{"formula": "orthorhombic aluminium(II) oxide", "sg": "No. 44", "case": "lattice parameters set to GaO values", "xc": "HSE06", "bulk modulus [GPa]": 90}
{"formula": "tetragonal mercury chromite", "sg": "No. 141", "case": "biaxially strained by -2% in the (100) plane", "xc": "HISS", "calculated band gap [eV]": 3.73}
{"formula": "monoclinic ZrPd2CoSi4", "sg": "No. 6", "xc": "MACE-MPA-0 (machine-learned potential)", "remark": "doubtful: it relaxed to a cell whose proportions differ from the given one's by over 8%", "lowest optical phonon at the zone centre (negative if imaginary) [cm⁻¹]": 71.46}
{"formula": "monoclinic Ca2NiN2", "sg": "No. 12", "xc": "PBEsol", "mean distance from the Ni site to its 3 nearest neighbours [Å]": 1.851}
{"formula": "Cu2CdHfSe4", "sg": "I-42m", "case": "+0.5% uniaxial strain along [001]", "xc": "DD-RSH-CAM", "calculated smallest direct gap [eV]": 2.459}
{"formula": "orthorhombic C2HCl5", "sg": "No. 62", "case": "at p = 1.5 GPa", "xc": "r2SCAN+D4", "volume [Å³/atom]": 19.1}
{"formula": "tetragonal In3P2As", "sg": "No. 119", "xc": "r²SCAN", "volume [Å³/atom]": 26.6}
{"formula": "trigonal Hg5ZnS2Te4", "sg": "No. 156", "xc": "LDA", "remark": "doubtful: it includes the strain energy of another functional's geometry", "energy of formation [eV/atom]": -0.21}
{"formula": "trigonal Sc2Zr3N4", "sg": "No. 164", "xc": "HSE06", "remark": "doubtful: it includes the strain energy of another functional's geometry", "energy of formation [eV/atom]": -1.81}
{"formula": "CaBaTi2O6", "sg": "P4mm", "xc": "PBEsol", "remark": "without LO-TO splitting", "top optical phonon [cm-1]": 807}
{"formula": "monoclinic In3TiCu2O6", "sg": "No. 12", "xc": "MACE-MPA-0 (machine-learned potential)", "energy of formation [eV/atom]": -1.38}
{"formula": "trigonal Mg4Ta2O9", "sg": "No. 147", "xc": "PBEsol", "hole mass (harmonic mean over directions) [m_e]": 1.302, "energy relative to the P-3c1 order with 50% unlike pairs [meV/atom]": 191.2}
{"formula": "AuCu3-type YSn3", "sg": "No. 221", "xc": "PBEsol", "volume [Å³/atom]": 25.0}
{"formula": "rhombohedral Mn3WO6", "sg": "No. 148", "case": "-0.5% uniaxial deformation along [11-20]", "experimental value": "unstrained Mn3WO6 (Ni3TeO6-type, R3): ordered moment = 4.4 μB (for Mn, 5 K, neutron powder diffraction)", "xc": "LDA+U+SOC", "remark": "not the ground state", "largest spin moment on one atom [μB]": 4.555, "largest orbital moment on one atom, in size [μB]": 0.019}
{"formula": "hexagonal Sc2Mn3Fe", "sg": "No. 194", "xc": "SevenNet-l3i5 (machine-learned potential)", "energy of formation [eV/atom]": -0.19}
{"formula": "Al2Mo5", "sg": "R-3m", "xc": "EAM (force field)", "volume [Å³/atom]": 16.2}